First-principles data

With HSE06 hybrid DFT, we obtain for monoclinic Ba2VBr6 (space group P2_1/c) a computed least direct gap of 4.26 eV.
Calculations on monoclinic LaCO (space group C2/m) with HSE06 hybrid DFT yield a computed least direct gap of 4.34 eV.
Calculations on monoclinic AgMg2InS4 (space group Cm) with HSE06 hybrid DFT yield a computed least direct gap of 1.74 eV, a density of 3.50 g/cm³ and an energy above competing phases of 32 meV/atom.
Calculations on hexagonal YInO3 (space group P6_3cm) with HSE06 hybrid DFT yield a computed least direct gap of 3.90 eV.
With r2SCAN+U, we obtain for wolframite-type NiMoO4 a computed least direct gap of 2.55 eV. As measured, it has a band gap of 1.7 eV (polycrystal, 295 K, optical reflectance edge).
With HSE06 hybrid DFT, we obtain for rhombohedral MgSb2Te4 (space group R-3m) a computed least direct gap of 0.88 eV and a computed band gap with spin-orbit coupling of 0.60 eV.
With HSE06 hybrid DFT, we obtain for B-Nb2O5 a computed least direct gap of 4.27 eV, a density of 5.24 g/cm³ and an energy above competing phases of 20 meV/atom. In the lab, it shows a density of 5.29 g/cm³ (B, X-ray). In the lab, Nb2O5 (orthorhombic T-phase, Pbam) shows a band gap of 3.42 eV (powder, UV-vis spectroscopy).
With HSE06 hybrid DFT, we obtain for tetragonal Li2MgCdP2 (space group I-42d) a computed least direct gap of 2.07 eV and a computed band gap with spin-orbit coupling of 2.06 eV.
Calculations on triclinic PdTeBrCl (space group P-1) with HSE06 hybrid DFT yield a computed least direct gap of 1.49 eV.
Calculations on orthorhombic ordered Mg0.5Zn0.5S (space group Pmn2_1) with HSE06 hybrid DFT yield a computed least direct gap of 3.89 eV.
With r2SCAN+U, we obtain for orthorhombic TlBa2FeO5 (space group Ima2) a computed least direct gap of 0.12 eV and a computed band gap with spin-orbit coupling of 0.10 eV.
Calculations on clinopyroxene LiGe2VO6 with HSE06 hybrid DFT yield a computed least direct gap of 3.32 eV and a computed band gap with spin-orbit coupling of 3.32 eV.
With HSE06+D3, we obtain for α-S a computed least direct gap of 3.29 eV, a density of 2.17 g/cm³ and an energy above competing phases of 0 meV/atom. Measurements on S (Fddd) find a density of 2.07 g/cm³ (rhombic α, 293 K).
Calculations on monoclinic SrPbO2 (space group C2/c) with HSE06 hybrid DFT yield a computed least direct gap of 2.16 eV and a computed band gap with spin-orbit coupling of 2.10 eV.
Calculations on monoclinic Ba2ZnTeO6 (space group C2/m) with r2SCANh yield a computed least direct gap of 3.82 eV, a computed band gap with spin-orbit coupling of 3.82 eV, a density of 6.68 g/cm³ and an energy above competing phases of -45 meV/atom. In experiments on Ba2ZnTeO6 (12-layer polytype, R-3m), the band gap is 3.52 eV (powder, UV-visible absorption).
Calculations on rhombohedral BaCd(CO3)2 (space group R-3) with r2SCANh yield a computed least direct gap of 5.42 eV, a density of 4.44 g/cm³ and an energy above competing phases of 30 meV/atom.
Calculations on monoclinic ordered Bi2Te2.5S0.5 (space group Cm) with HSE06 hybrid DFT yield a computed least direct gap of 0.91 eV.
With HSE06 hybrid DFT, we obtain for monoclinic NaTl3Te2 (space group C2/m) a computed least direct gap of 1.33 eV.
Calculations on orthorhombic ZnAlSbTe (space group Pmn2_1) with HSE06 hybrid DFT yield a computed least direct gap of 2.11 eV, a computed band gap with spin-orbit coupling of 1.89 eV, a density of 4.86 g/cm³ and an energy above competing phases of 11 meV/atom.
With HSE06 hybrid DFT, we obtain for cubic ordered Hg0.25Cd0.75Te (space group P-43m) a computed least direct gap of 1.12 eV. As measured, Hg0.25Cd0.75Te (alloy, F-43m) has an optical gap of 1.15 eV (film, electrodeposited as x = 0.72, annealed at 300 C with Hg loss, optical absorption).
Calculations on triclinic AgSnF6 (space group P-1) with HSE06 hybrid DFT yield a computed least direct gap of 3.00 eV, a density of 4.33 g/cm³ and an energy above competing phases of -55 meV/atom.
With HSE06+D3, we obtain for rhombohedral Li4SrP2 (space group R-3m) a computed least direct gap of 2.56 eV, a computed band gap with spin-orbit coupling of 1.55 eV, a density of 2.59 g/cm³ and an energy above competing phases of -8 meV/atom.
Calculations on tetragonal Ag2MgSiTe4 (space group I-4) with HSE06 hybrid DFT yield a computed least direct gap of 1.75 eV.
Calculations on Ba3Hf2O7 (space group I4/mmm) with B3LYP yield a computed least direct gap of 5.62 eV, a computed band gap with spin-orbit coupling of 5.48 eV, a density of 7.50 g/cm³ and an energy above competing phases of -1 meV/atom.
Calculations on SiSe2 (space group P21/c) with HSE06 hybrid DFT yield a computed least direct gap of 3.29 eV.
With HSE06 hybrid DFT, we obtain for monoclinic Cu2MgIn2S5 (space group Cm) a computed least direct gap of 1.30 eV, a computed band gap with spin-orbit coupling of 1.29 eV, a density of 4.12 g/cm³ and an energy above competing phases of 19 meV/atom.
Calculations on kotoite (Mg3(BO3)2) with HSE06 hybrid DFT yield a computed least direct gap of 7.61 eV, a density of 3.10 g/cm³ and an energy above competing phases of -12 meV/atom. In experiments on it, the density is 3.04 g/cm³ (kotoite).
Calculations on ilmenite-type NaNbO3 (space group R-3) with HSE06 hybrid DFT yield a computed least direct gap of 5.60 eV and a computed band gap with spin-orbit coupling of 5.60 eV. In experiments on NaNbO3 (Pbcm), the smallest direct gap is 4.45 eV (295 K, spectroscopic ellipsometry) and the band gap is 3.48 eV.
Calculations on triclinic Na2HfSi2O7 (space group P-1) with HSE06 hybrid DFT yield a computed least direct gap of 6.48 eV.
Calculations on Ba4Nb2WO12 (space group R-3m) with r2SCAN meta-GGA yield a computed least direct gap of 3.16 eV.
With HSE06 hybrid DFT, we obtain for BaZnF4 (space group Cmc21) a computed least direct gap of 7.16 eV.
With HSE06 hybrid DFT, we obtain for monoclinic K2Ti4O9 (space group C2/m) a computed least direct gap of 4.98 eV, a density of 3.43 g/cm³ and an energy above competing phases of -1 meV/atom. When it is measured, the band gap is 3.54 eV (optical absorption edge).